Computed values

According to DFT-LDA, C3H6NSb [C2/c, monoclinic] (pressure: 3 GPa) has a calculated electronic band gap of 3.3 eV.
At the r2SCAN meta-GGA level, As2GeZn [Ama2, orthorhombic] shows a ρ of 5.270 g/cm³, a nearest-neighbor distance averaged over all atoms of 2.423 Å, a lattice parameter a of 8.039 Å, a lattice parameter b of 8.011 Å and a cell length c of 11.27 Å. In experiments on As2GeZn (chalcopyrite, I-42d), the density is 5.32 g/cm³.
According to r²SCAN+D3(BJ), Sc2STe2 [Cm] has a calculated electronic band gap of 0.3 eV.
According to r2SCAN meta-GGA, Au5Ti3 [P4/mmm, tetragonal] (under +1.5% shear between [001] and [100]) has a net spin moment of 0.3 μB per atom.
According to DFT-LDA, PbSb2SrZn [Cmc21, orthorhombic] has a density of electronic states g(E) within roughly 0.2 eV on either side of the Fermi level of 0.076 states/eV per atom.
According to SevenNet-0 (machine-learned potential), Cu2SeSnTe2 [Cmc21, orthorhombic] has a formation energy per atom of -0.2 eV/atom.
According to DFT (PBEsol), ErGa4Ti2 [I4/mmm, tetragonal] has a lattice parameter a of 6.677 Å, a cell length c of 5.366 Å, a ρ of 7.522 g/cm³, a nearest-neighbor distance averaged over all atoms of 2.683 Å, a shortest center-to-vertex distance in the Er coordination polyhedron of 2.855 Å and a largest Er–ligand distance in the first coordination shell of 2.855 Å. In the lab, it shows a = 6.706, c = 5.47 Å (YbMo2Al4 type, powder diffraction) and a density of 7.32 g/cm³ (YbMo2Al4 type, X-ray density, powder diffraction).
According to DFT-LDA, CoPd2 [Cmcm, orthorhombic] (two-up, two-down spin sequence) has a density of electronic states g(E) within roughly 0.4 eV on either side of the Fermi level of 1.665 states/eV per atom, a maximum site-projected spin moment of 1.759 μ_B and an energy relative to the state initialized with parallel spins of 173.7 meV per Co atom.
According to DFT (PBEsol), MoN5Ti4 [I4/mmm, tetragonal] has a bulk elastic modulus of 314 GPa.
At the r2SCAN meta-GGA level, AgAl6CuNi2 [P3m1, trigonal] shows an average volume per atom of 15 Å^3/atom.
According to OFR2, MoRhTi2 [Fm-3m, cubic] has an average volume per atom of 15 Å^3/atom.
At the DFT (PBEsol) level, La6TaO12 [R-3] shows a density of electronic states g(E) within roughly 0.4 eV on either side of the Fermi level of 0.837 states/eV per atom.
According to r²SCAN+D3(BJ), CH3N3O2Se [P-1, triclinic] (pressure: 8 GPa) has a lattice parameter a of 5.313 Å, a lattice parameter b of 5.601 Å, a cell length c of 6.973 Å, a ρ of 3.033 g/cm³, a nearest-neighbor distance averaged over all atoms of 1.261 Å and a shortest center-to-vertex distance in the N coordination polyhedron of 1.125 Å.
At the N12 level, C4H3N3 [Pc, monoclinic] (uniaxial ε_[001] = +4.5%, ε_⊥ = 0) (remark: doubtful) shows a hole conductivity effective mass (directional harmonic mean) of 7.052 m0.
According to DFT (PBEsol), Cu3Pd5 [P63/mcm, hexagonal] has an average volume per atom of 14 Å^3/atom.
According to r2SCAN meta-GGA, Ru2Si4TaTi [P4mm, tetragonal] has a formation energy per atom of -0.4 eV/atom.
At the mBEEF level, Hg2Pb3Se5 [R-3m, rhombohedral] shows a density of electronic states g(E) within roughly 0.2 eV on either side of the Fermi level of 0.062 states/eV per atom.
According to PET-OMAD-S (machine-learned potential), CdPb3S4 [R-3m, rhombohedral] has a Voigt–Reuss–Hill shear modulus of 23.52 GPa, a VRH-averaged elastic modulus E of 62.34 GPa, a single-crystal elastic constant C11 of 84.82 GPa, a single-crystal elastic constant C12 of 44.70 GPa, a single-crystal elastic constant C13 of 47.96 GPa and a single-crystal elastic constant C33 of 84.90 GPa.
At the GW (G₀W₀@r²SCAN) level, tetragonal perovskite KNbO3 (under +3.6% shear between [110] and [001]) shows a calculated electronic band gap of 3.5 eV.
At the r²SCAN+D3(BJ) level, Al2Ca4Cu5Zn [Amm2, orthorhombic] (remark: doubtful: it includes the strain energy of another functional's geometry) shows a formation energy per atom of -0.2 eV/atom.
According to EAM (force field), L12 Co3Ti (uniaxial [111] strain of +2.4%) has a ΔE vs. the undeformed cell of 5.022 meV atom⁻¹ and an axial stress under uniaxial loading (tensile positive) of 5.301 GPa.
According to DFT (PBEsol), scheelite-type BaO4W (initial structure: C2/c) (remark: doubtful: a label or description may not fit the structure that was computed) has an average volume per atom of 16 Å^3/atom.
At the HSE06 hybrid DFT level, Ba2CoWO6 [Fm-3m] shows a calculated electronic band gap of 0.0 eV. Experiment gives it an optical gap of 2.6 eV (single crystal, surface photovoltage at room temperature).
According to DFT (PBEsol), ClCu4I3 [P-43m, cubic] (-1.5% (001) biaxial strain, out-of-plane dimension fixed) has an effective mass of electrons of 0.17 m0.
At the r²SCAN+SOC level, Mn4PtPd2Ni3 [P4mm] shows a density of electronic states g(E) within roughly 0.2 eV on either side of the Fermi level of 0.520 states/eV per atom, a maximum site-projected spin moment of 3.939 μ_B and a maximum on-site orbital magnetic moment (absolute value) of 0.063 μ_B.
According to PET-OMat-S (machine-learned potential), Co6HfTiNbSi6 [Fmm2] has a Voigt–Reuss–Hill shear modulus of 90.86 GPa, a VRH-averaged elastic modulus E of 234.5 GPa, a Poisson's ratio (Hill) of 0.291, a longitudinal acoustic velocity (polycrystalline average) of 6.564 km s⁻¹, a polycrystalline shear wave velocity of 3.566 km s⁻¹ and a θ_D from the mean sound velocity of 503.3 K.
At the r2SCAN meta-GGA level, Au2Ca2Cu3 [C2/m, monoclinic] shows a density of electronic states g(E) within roughly 0.2 eV on either side of the Fermi level of 0.297 states/eV per atom.
At the r2SCAN meta-GGA level, As2B7N3Sb2 [P1, triclinic] shows a formation energy per atom of 0.3 eV/atom.
At the r2SCAN meta-GGA level, BaCo4O8Sr [P-31m, trigonal] (at the lattice parameters of BaSrFe4O8) shows a net spin moment of 1.1 μB per atom.
At the SG4 level, Cl4Cu4I2RbTl [Pm, monoclinic] shows a calculated direct band gap of 2.353 eV.
At the DFT (PBEsol) level, Ta6CoC3S6 [C2/m] shows a lattice parameter a of 5.653 Å, a lattice parameter b of 9.795 Å, a cell length c of 8.455 Å, a ρ of 9.990 g/cm³, a nearest-neighbor distance averaged over all atoms of 2.248 Å and a conventional-cell β of 102.9 °.
At the PET-OMat-S (machine-learned potential) level, Cu4NiS7Si2 [C2, monoclinic] (pressure: 1.5 GPa) shows an average volume per atom of 17 Å^3/atom. Experiment gives Cu4NiS7Si2 (C2) at ambient pressure a volume of 17.69 Å³/atom (diffraction).